DFT-HSE06 run on RbMgMnTe3 (space group P21/m) finished: computed minimum vertical gap between the valence and conduction bands = 0.77 eV
DFT-HSE06 run on HfFeRuGe (space group F-43m) finished: computed minimum vertical gap between the valence and conduction bands = 1.30 eV, computed E_g^SOC = 1.24 eV, computed E_g^dir (with SOC) = 1.28 eV
GW (G₀W₀@r2SCAN) run on ordered WSe0.5S1.5 (space group Pm) finished: computed minimum vertical gap between the valence and conduction bands = 2.13 eV, Z_VBM = 0.76, spectral weight of the quasiparticle peak at the CBM = 0.77, computed E_g^SOC = 1.40 eV, computed E_g^dir (with SOC) = 1.81 eV
DFT-HSE06 run on AgFe2GaTe4 (space group I-42m) finished: computed minimum vertical gap between the valence and conduction bands = 2.07 eV
DFT-HSE06 run on KMoCl6 (space group C2/c) finished: computed minimum vertical gap between the valence and conduction bands = 1.47 eV
DFT-HSE06 run on Rb3SmTb2Te6 (space group C2/m) (remark: 4f levels left out) finished: computed minimum vertical gap between the valence and conduction bands = 2.55 eV, computed E_g^SOC = 1.62 eV, computed E_g^dir (with SOC) = 2.43 eV
DFT-HSE06 run on C5H13NO (space group P2_1/c) finished: computed minimum vertical gap between the valence and conduction bands = 6.57 eV, computed E_g^SOC = 6.56 eV
DFT-HSE06 run on CH4N5Cl (space group Cc) finished: computed minimum vertical gap between the valence and conduction bands = 5.08 eV, computed E_g^SOC = 4.99 eV
DFT-HSE06 run on Sr5(BO3)3Br (space group C222_1) finished: computed minimum vertical gap between the valence and conduction bands = 5.75 eV, computed E_g^SOC = 5.63 eV
DFT-r2SCAN run on La2InGaO6 (space group P2_1/c) finished: computed minimum vertical gap between the valence and conduction bands = 4.01 eV
DFT-HSE06 run on AgCuCdSiSe4 (space group I-4) finished: computed minimum vertical gap between the valence and conduction bands = 1.38 eV, computed E_g^SOC = 1.34 eV
DFT-HSE06 run on potassium trithionate (K2S3O6) (space group Pnma) finished: computed minimum vertical gap between the valence and conduction bands = 5.07 eV, computed E_g^SOC = 5.07 eV
DFT-HSE06 run on (HBr)(Br2) (space group P-1) finished: computed minimum vertical gap between the valence and conduction bands = 2.80 eV, computed E_g^SOC = 2.60 eV
r2SCAN+rVV10 run on Sr2AgUS5 (space group Cmc2_1) finished: computed minimum vertical gap between the valence and conduction bands = 0.56 eV, computed E_g^SOC = 0.37 eV
GW (G₀W₀@r2SCAN) run on antimony trisulfide (Sb2S3) (space group P2_1/m) finished: computed minimum vertical gap between the valence and conduction bands = 1.59 eV, Z_VBM = 0.75, spectral weight of the quasiparticle peak at the CBM = 0.78, computed E_g^SOC = 1.42 eV, computed E_g^dir (with SOC) = 1.50 eV; vs experimental value: Sb2S3 (Pnma): smallest direct gap = 1.72 eV (single crystal, direct, optical absorption); Sb2S3 (orthorhombic stibnite, Pnma): band gap = 1.7 eV (single crystal, optical absorption)
DFT-HSE06 run on C28H18N4O8Zn2 (space group P-1) finished: computed minimum vertical gap between the valence and conduction bands = 4.03 eV, computed E_g^SOC = 4.03 eV
DFT-HSE06 run on SrSnF4 (space group P4/mmm) finished: computed minimum vertical gap between the valence and conduction bands = 5.40 eV, computed E_g^SOC = 4.12 eV, computed E_g^dir (with SOC) = 5.37 eV
DFT-HSE06 run on C26H26Cd2N4O10 (space group P-1) finished: computed minimum vertical gap between the valence and conduction bands = 4.37 eV, computed E_g^SOC = 4.35 eV
DFT-HSE06 run on HfS2Br2 (space group P-1) finished: computed minimum vertical gap between the valence and conduction bands = 2.59 eV, computed E_g^SOC = 2.53 eV, computed E_g^dir (with SOC) = 2.58 eV
GW (G₀W₀@r2SCAN) run on Cs2PtSb2 (space group Cmcm) finished: computed minimum vertical gap between the valence and conduction bands = 1.45 eV, Z_VBM = 0.73, spectral weight of the quasiparticle peak at the CBM = 0.75, computed E_g^SOC = 1.33 eV, computed E_g^dir (with SOC) = 1.36 eV
DFT-HSE06 run on Y6AmO12 (space group R-3) finished: computed minimum vertical gap between the valence and conduction bands = 2.00 eV
DFT-r2SCAN run on SrGeSeO6 (space group P312) finished: computed minimum vertical gap between the valence and conduction bands = 3.68 eV
DFT-HSE06 run on PbZrSiO5 (space group C2/c) finished: computed minimum vertical gap between the valence and conduction bands = 4.86 eV, computed E_g^SOC = 4.32 eV, computed E_g^dir (with SOC) = 4.49 eV
DFT-HSE06 run on Fr2NiH6 (space group Fm-3m) finished: computed minimum vertical gap between the valence and conduction bands = 4.49 eV, computed E_g^SOC = 4.34 eV, computed E_g^dir (with SOC) = 4.34 eV